PET-MAD-S 1.6 (machine-learned potential) run on InGa4As4Bi (space group Imm2, #44) finished: bulk modulus B = 56 GPa
r²SCAN run on Ru4VTi3 (space group Im-3m, #229) finished: Voigt–Reuss–Hill shear modulus = 113.8 GPa, E_Hill = 294.9 GPa, Γ-point frequency of the computational cell's topmost phonon branch = 306.2 cm^-1, E_mix (ref. VRu and TiRu, both Pm-3m) = 5.201 meV/atom, ν_VRH = 0.295, polycrystalline longitudinal sound velocity = 6.685 km s⁻¹
PET-OMat-S (machine-learned potential) run on Ga2In2BN5 (space group R3m, #160) finished: ΔE_f = -0.07 eV atom⁻¹
DD-r2SCANH run on rock-salt ZnO (space group Fm-3m), +1.5% uniaxial strain along [001] finished: calculated bandgap energy = 3.10 eV; vs experiment: unstrained ZnO (P63mc): band gap 3.34 eV
AFQMC run on Mg2C3 (space group C2/m, #12) finished: cohesive energy = 5.011 eV atom⁻¹
PET-OMAD-S (machine-learned potential) run on GaSbNP (space group P3m1, #156) finished: ΔE_f = 0.12 eV atom⁻¹
PBEsol run on CdMgS2 (space group R3m) finished: lowest zone-center optical phonon frequency (negative if imaginary) = 36.43 cm^-1
PBEsol run on Al4CuAg2Pt (space group P3m1, #156) (remark: without LO-TO splitting) finished: top zone-centre optical mode = 350 cm^-1
PET-OMat-S (machine-learned potential) run on ScNa2SbTe4 (space group P2/m, #10) finished: Voigt–Reuss–Hill shear modulus = 17.09 GPa, E_Hill = 42.94 GPa, ν_VRH = 0.257, polycrystalline longitudinal sound velocity = 3.284 km s⁻¹, aggregate shear-wave velocity V_S = 1.879 km s⁻¹, θ_D from elastic constants = 197.8 K
r²SCAN run on HgZn3Cu4La2 (space group C222, #21) finished: electronic DOS in a window of about ±0.4 eV centered on the Fermi energy = 0.602 states/eV per atom, Voigt–Reuss–Hill shear modulus = 14.45 GPa, E_Hill = 40.93 GPa, Γ-point frequency of the computational cell's topmost phonon branch = 204.3 cm^-1, ν_VRH = 0.417, polycrystalline longitudinal sound velocity = 3.515 km s⁻¹
HSE12 run on Ga2N (space group P6_3mc, #186) finished: electronic DOS in a window of about ±0.2 eV centered on the Fermi energy = 0.115 states/eV per atom
HSE06 run on Cr2MgO5 (space group Cmcm, #63) finished: electronic DOS in a window of about ±0.4 eV centered on the Fermi energy = 0.113 states/eV per atom, spin polarisation near the Fermi level = 100 %, largest atomic spin magnetic moment = 1.782 Bohr magnetons
PBEsol run on Al2CO (space group R-3m, #166), +3% (11-20) biaxial strain (remark: without LO-TO splitting) finished: top zone-centre optical mode = 714 cm^-1
HSE06 run on Be4Se3O (space group P-43m, #215), uniaxial [110] strain of +2%, laterally clamped finished: calculated bandgap energy = 2.46 eV
r²SCAN run on Hg7S5SeTe (space group R3m, #160) (remark: doubtful: it includes the strain energy of another functional's geometry) finished: ΔE_f = -0.03 eV atom⁻¹
MACE-MPA-0 (machine-learned potential) run on Heusler SnPd2Ti finished: ΔE_f = -0.60 eV atom⁻¹
r²SCAN run on Cs3SO4H (space group P-43m, #215) finished: electron effective mass m* = 0.54 m_e
SevenNet-l3i5 (machine-learned potential) run on RuSrBa2Se6 (space group I4/m, #87) finished: ΔE_f = -1.14 eV atom⁻¹
PBEsol run on W2C (space group I4/mcm) (remark: without LO-TO splitting) finished: top zone-centre optical mode = 627 cm^-1
LDA run on alpha-B (space group R-3m, #166), +2.4% (0001) biaxial strain finished: volume per atom = 7.3 Å³ per atom; vs experiment: unstrained B (R-3m): volume 7.32 Å³/atom (diffraction)
HSE06 run on TlNaS (space group P3m1, #156) finished: volume per atom = 28.4 Å³ per atom
TASK run on GeSSe (space group I2_12_12_1, #24) (remark: doubtful) finished: directionally averaged hole effective mass (harmonic mean) = 1.425 m_e
r2SCAN+D3(BJ) run on RhAsSe (space group P2_13, #198), at 5 GPa finished: static dielectric constant ε_0 = 21.6
PBEsol run on Cu2ZrLaSb2 (space group P-3m1, #164), in the unit cell of LaZrPd2Sb2 finished: c-axis resistivity–mean free path product = 13.50 10⁻¹⁶ Ω m²